Simulation summary

We ran WC on ordered Cd0.5Zn0.5Se0.25Te0.75 (space group Pmm2) and found that its atomic volume is 29.9 Å3/atom. When 3C-silicon carbide (space group F-43m) is calculated with non-SCC DFTB (tight binding), the atomic volume is 10.5 Å3/atom. In experiments on it, the volume is 10.35 Å³/atom (diffraction). When monoclinic InGaO3 (space group C2/m) is calculated with DFT (PBEsol), the atomic volume is 12.6 Å3/atom. Experiment gives InGaO3 (P63/mmc) a volume of 11.42 Å³/atom (diffraction). When shcherbinaite (vanadium pentoxide) is calculated with PBE+D3(BJ), the atomic volume is 12.9 Å3/atom. Measurements on V2O5 (Pmmn) find a volume of 12.91 Å³/atom (diffraction). When B2 cobalt aluminide is calculated with EAM (force field), the atomic volume is 10.9 Å3/atom. When In2AlF9 (space group P-3m1) is calculated with PET-MAD-S 1.6 (machine-learned potential), the atomic volume is 15.5 Å3/atom. We ran MACE-MPA-0 (machine-learned potential) on ordered CaHf0.5Zr0.5S3 (space group Pmc2_1) and found that its atomic volume is 21.9 Å3/atom. We ran PET-OMat-S (machine-learned potential) on Cd2Zn8Te5SSe4 (space group Pm) and found that its atomic volume is 27.4 Å3/atom.